First-principles data

Within HSE03, CuInSn2O6 [Pmm2] is found to have a largest spin moment on one atom of 0.072 μB. LaScAl2O6 [#164] (+1% isotropic strain within the (10-10) plane) was studied in PET-OMat-S (machine-learned potential), where its energy relative to the unstrained cell equals 1.671 meV/atom and its mean in-plane stress, positive in tension equals 2.192 GPa. ordered In0.5Ga0.5N [#156] (under uniaxial strain of -0.75% in the [1-100] direction) was studied in PBEsol (remark: doubtful: the gap is so narrow that the bands may be inverted), where its mean electron mass equals 0.05 m_e. Sn2SiGeO8 [Pmmm] (+1% biaxial strain in the (001) plane, other dimensions held) was studied in HSE06@PBE, where its theoretical band gap equals 2.67 eV. As measured, unstrained SiC (cubic, F-43m) has a smallest direct gap of 6.0 eV (300 K). Within B3LYP, β-SiC (sheared by +2.4% between the [001] and [110] axes) is found to have a theoretical smallest direct gap of 6.168 eV. Within r2SCAN, VSnSe4 [#156] (remark: doubtful: it includes the strain energy of another functional's geometry) is found to have an energy of formation of -0.55 eV/atom. Measurements on CaCr2O4 (Pnma) find an ordered moment of 2.88 μB (for Cr, 1.5 K, neutron powder diffraction). Within PBEsol, spinel CaCr2O4 (ferromagnetic (001) planes stacked antiferromagnetically) is found to have a largest spin moment on one atom of 2.669 μB and an energy relative to the ferromagnetic start of -26.98 meV per Cr atom. In2GeSiO7 [#8] was studied in HSE06, where its theoretical smallest direct gap equals 4.326 eV. Experiment gives SnSe2 (P-3m1) a smallest direct gap of 1.62 eV (optical measurement). SnSe2 [Fd-3m] was studied in PBE, where its theoretical smallest direct gap equals 0.497 eV. Within PBEsol, Zr2TiNiSi4 [#6] (-1% isotropic strain within the (010) plane) is found to have a volume of 15.4 Å³/atom. In experiments on unstrained GaP (zincblende, F-43m), the highest zone-centre phonon is 365 cm⁻¹ (quoted experimental phonon frequency). Within GFN1-xTB (tight binding), zinc-blende GaP [#216] (sheared by +4.5% between the [110] and [001] axes) (remark: without LO-TO splitting) is found to have a top optical phonon of 314 cm-1. V2WMoS8 [#187] (+1.5% isotropic strain within the (0001) plane) was studied in rev-vdW-DF2, where its net moment equals 0.12 μB/atom. G-phase Hf6Ni16Ge7 was studied in PBE, where its energy of formation equals -0.59 eV/atom. ordered Al0.25Ga0.75N [#8] was studied in LDA, where its lattice constant a equals 11.56 Å, its lattice constant b equals 3.140 Å, its lattice constant c equals 5.435 Å, its density equals 5.569 g/cm³, its mean distance to the nearest neighbour equals 1.906 Å and its β of the conventional cell equals 118.0 °. As measured, Au (Fm-3m) has a C44 of 42.4 GPa (fcc, single crystal, 300 K), a Poisson's ratio of 0.42, a longitudinal speed of sound of 3.24 km/s (293 K, hard-drawn), a transverse speed of sound of 1.2 km/s (polycrystal, 295 K) and a Debye temperature of 162 K (calorimetric, limit T to 0 K). fcc Au was studied in r²SCAN+D3(BJ), where its elastic constant C44 equals 31.98 GPa, its Poisson's ratio (Hill average) equals 0.437, its longitudinal speed of sound in a polycrystal equals 3.220 km/s, its transverse speed of sound in a polycrystal equals 1.075 km/s and its elastic Debye temperature equals 141.0 K. AlB3N4 [#156] was studied in GFN1-xTB (tight binding), where its volume equals 7.2 Å³/atom. Within PBEsol, a two-dimensional structure of AlP is found to have an electron affinity of 3.30 eV. BTaC2 [P3m1] was studied in r2SCAN, where its density of states within about 0.2 eV of the Fermi level equals 0.424 states/eV per atom. Within PET-OMat-S (machine-learned potential), Al3AsSb2 [#44] (+1.6% isotropic strain within the (001) plane) is found to have a volume of 28.3 Å³/atom. NiSi2 [#225] (under uniaxial strain of -1% in the [001] direction) was studied in PBE, where its density of states within about 0.2 eV of the Fermi level equals 0.294 states/eV per atom and its mean Fermi velocity equals 6.571 10⁵ m/s. Within PET-OMat-S (machine-learned potential), ordered Ga0.8Al0.2As [#82] (-2.4% isotropic strain within the (001) plane) is found to have an energy relative to the unstrained cell of 9.377 meV/atom and a mean in-plane stress, positive in tension of -2.679 GPa. Within LDA, a two-dimensional structure of Hf2TaSe6 (biaxially strained in plane by +1.6%) is found to have a work function of 5.21 eV. Within PBEsol, Sc2InN3 [#71] is found to have a longest distance from N to its first shell of neighbours of 2.330 Å. MgCdHgSe3 [#156] was studied in HSE06@PBE, where its theoretical band gap equals 1.09 eV. Within WC, KScHg2F8 [#8] is found to have a theoretical band gap of 2.32 eV. Within PBE, Ta4PBr [#99] is found to have a density of states within about 0.2 eV of the Fermi level of 0.640 states/eV per atom. Experiment gives GaN (P63mc) a Poisson's ratio of 0.183 (298 K) and a transverse speed of sound of 4.444 km/s (single crystal, average of measured single-crystal elastic constants). Experiment gives GaN (wurtzite, P63mc) a longitudinal speed of sound of 8 km/s and a Debye temperature of 600 K. Within WC, rock-salt GaN [Fm-3m] is found to have a Poisson's ratio (Hill average) of 0.222, a longitudinal speed of sound in a polycrystal of 7.956 km/s, a transverse speed of sound in a polycrystal of 4.756 km/s and an elastic Debye temperature of 736.5 K. Within PBE, SnS2 [I-42d] is found to have a lowest optical phonon at the zone centre (negative if imaginary) of 63.11 cm⁻¹. calcite-type VBO3 (+1.2% isotropic strain within the (0001) plane) was studied in PBEsol, where its density of states within about 0.2 eV of the Fermi level equals 0.427 states/eV per atom, its spin polarisation near the Fermi level equals 100 %, its largest spin moment on one atom equals 1.570 μB, its energy relative to the unstrained cell equals 3.167 meV/atom and its mean in-plane stress, positive in tension equals 4.865 GPa. Experiment gives CaMn2Sb2 (trigonal CaAl2Si2-type, P-3m1) at ambient pressure an ordered moment of 2.8 μB (for Mn, neutron diffraction). CaMn2Sb2 [#164] (under an applied pressure of 2 GPa) was studied in PBEsol, where its largest spin moment on one atom equals 3.507 μB. Within PET-OMat-S (machine-learned potential), RuFe3C4 [#146] (remark: without LO-TO splitting) is found to have a top optical phonon of 762 cm-1. MnFeAu2 [#47] was studied in PBEsol, where its net moment equals 0.00 μB/atom.